HSE predicts that a Pb<sub>Sn</sub> center in Mg<sub>2</sub>SnGeN<sub>4</sub> (space group Pmn2<sub>1</sub>) (1 out of 4) has a theoretical widest gap near the Fermi level of 2.482 eV and a theoretical gap between filled and empty levels of 2.482 eV.
DD-RSH-CAM predicts that S substituting for Cl (site 2 of 2) in RbYIn2Cl6 (space group R3) (1 in 24) (remark: doubtful) has a theoretical widest gap near the Fermi level of 2.324 eV.
r²SCAN gives a neutral F<sub>i</sub> center in In<sub>3</sub>PAs<sub>2</sub> (space group P6<sub>3</sub>mc) (calculated in a cell of 36 atoms) a theoretical widest gap near the Fermi level of 0.412 eV and a theoretical gap between filled and empty levels of 0.000 eV. In the lab, undoped In3PAs2 (alloy, F-43m) shows a band gap of 0.7 eV (0 K, transmission edge and photoluminescence).
HSE predicts that a Ga<sub>Si</sub> center in wurtzite-kesterite copper zinc silicon sulfide (1 out of 4) has a theoretical widest gap near the Fermi level of 2.887 eV and a theoretical gap between filled and empty levels of 0.000 eV. Measurements on undoped Cu2ZnSiS4 (α, orthorhombic) find a band gap of 3.25 eV.
HSE predicts that LiGaO<sub>2</sub> (lithium gallate) (space group I-42d) has a theoretical widest gap near the Fermi level of 5.078 eV and a theoretical gap between filled and empty levels of 5.078 eV. In the lab, LiGaO2 (orthorhombic, Pna21) shows a band gap of 5.6 eV.
HLE16 predicts that a Mo<sub>Ta</sub> center in Y<sub>3</sub>TaO<sub>7</sub> (space group Cmcm) (1 out of 4) has a theoretical widest gap near the Fermi level of 1.262 eV and a theoretical gap between filled and empty levels of 0.463 eV.
HSE12s predicts that Na substituting for Li (site 2 of 2) in Li2CoSnS4 (space group Pc) (1 in 8) has a theoretical widest gap near the Fermi level of 3.429 eV, a theoretical gap between filled and empty levels of 3.429 eV, a net spin moment of the cell of 12 μB and a largest spin moment on one atom of 2.707 μB. Measurements on undoped Li2CoSnS4 (monoclinic, Pc) find a band gap of 2.42 eV.
r²SCAN gives vanadium on the hafnium site in Ba<sub>2</sub>HfO<sub>4</sub> (space group I4/mmm) (1 out of 5) a theoretical widest gap near the Fermi level of 1.325 eV and a theoretical gap between filled and empty levels of 1.094 eV.
GGA-PBEsol predicts that a Br<sub>O</sub> center (6-fold site) in tetragonal strontium hafnate (space group I4/mcm) (1 out of 18) has a theoretical widest gap near the Fermi level of 3.879 eV and a theoretical gap between filled and empty levels of 0.000 eV. As measured, undoped SrHfO3 (cubic perovskite, Pm-3m) has a band gap of 6.1 eV.
rev-vdW-DF2 predicts that a Ta<sub>Sn</sub> center in berndtite (tin disulfide) (space group P-3m1) (1 out of 9) (remark: doubtful) has a theoretical widest gap near the Fermi level of 0.510 eV. Measurements on undoped SnS2 (hexagonal, P-3m1) find a band gap of 2.3 eV.
r²SCAN predicts that an I<sub>S</sub> center in kesterite-type CZTS (x_I = 25%) has a theoretical widest gap near the Fermi level of 0.726 eV and a theoretical gap between filled and empty levels of 0.000 eV.
HSE predicts that a neutral N vacancy (next to 3 Al, 2 Sc and 1 Y) in YScAl2N4 (space group C2/m) (32-atom cell) has a theoretical widest gap near the Fermi level of 0.838 eV and a theoretical gap between filled and empty levels of 0.000 eV.